* hexagonal SrSi4O9 (P-6c2): HSE calculated energy gap 6.27 eV
* In2Ta3S6 (P-62m): r²SCAN calculated energy gap 0.00 eV
* orthorhombic ordered In0.5Ga0.5Te (Pbca): HSE calculated energy gap 1.30 eV
* LuV18Te23Se10S3 (Pm): r²SCAN calculated energy gap 0.00 eV
* orthorhombic InAlO3 (Pnma), start: r²SCAN: GW (G₀W₀@r2SCAN) calculated energy gap 5.28 eV
* trigonal silicon sesquitelluride (Si2Te3) (P-31m): rev-vdW-DF2 calculated energy gap 0.00 eV [experiment: Si2Te3 (hexagonal, P-31c): band gap 1.89 eV]
* monoclinic Rb4P2S6 (P2_1/c): HSE calculated energy gap 4.05 eV
* tetragonal LiAlGeSiN4 (I-4): G0W0 with spin-orbit coupling calculated energy gap 5.56 eV
* wurtzite boron monophosphide: HSE06 with spin-orbit coupling calculated energy gap 1.69 eV [experiment: BP (adamantine, F-43m): band gap 2.0 eV (300 K)]
* monoclinic Mg2In2Se5 (Pm): HSE calculated energy gap 1.45 eV
* orthorhombic BaHfSeS2 (Pnma): HSE calculated energy gap 1.48 eV
* SrLaCuS3 (Pnma): r²SCAN calculated energy gap 1.78 eV [experiment: SrLaCuS3 (alloy, Pnma): band gap 1.86 eV (diffuse reflectance)]
* In8Ga7MoF32 (P-1): HSE calculated energy gap 3.05 eV
* trigonal Y2NiSiCl2 (P3m1): HSE calculated energy gap 0.00 eV
* tetragonal Cu2CdSiS4 (I-42m): HSE calculated energy gap 2.31 eV [experiment: Cu2CdSiS4 (orthorhombic, Pmn21): band gap 2.45 eV]
* hexagonal arsenic(V) fluoride (AsF5) (P6_3/mmc): HSE calculated energy gap 7.27 eV
* trigonal Li2Sr3GeTe2 (P-3m1): HSE calculated energy gap 0.19 eV
* tetragonal BaAg2GeS4 (I-42m): DD-RSH-CAM with spin-orbit coupling calculated energy gap 2.22 eV [experiment: band gap 2.12 eV (tetragonal)]
* triclinic Li6Ca3MgP2N8 (P1): DD-RSH-CAM calculated energy gap 4.85 eV
* monoclinic Bi4Hf3S12 (C2/m): HSE06+D3 calculated energy gap 1.56 eV
* hexagonal neodymium trihydroxide: HSE (remark: 4f levels left out) calculated energy gap 5.46 eV
* KS4 (C2): HSE calculated energy gap 2.39 eV
* trigonal MgPt2 (P-3m1): r2SCAN+rVV10 calculated energy gap 0.00 eV
* orthorhombic Mg6ZnAlSbTe7 (Pmn2_1): HSE calculated energy gap 2.35 eV
* Na3NbS4 (P-421c): HSE calculated energy gap 2.71 eV
* rhombohedral NaHf3TaC3Se2 (R3m): r²SCAN calculated energy gap 0.00 eV
* Cs2Rb3Na2Ag8V5O20 (I222): HSE calculated energy gap 3.06 eV
* cubic ordered Mg0.75Zn0.25Te (P-43m): DD-RSH-CAM with spin-orbit coupling calculated energy gap 3.18 eV
* tetragonal RbBaCaTeO5F (P4/nmm): HSE calculated energy gap 4.38 eV
* monoclinic Ba2SnO3 (P2_1/c): r²SCAN calculated energy gap 2.57 eV
* monoclinic CsInSb (C2/m): HSE calculated energy gap 0.58 eV
* LuIn3O6 (R3): HSE calculated energy gap 3.44 eV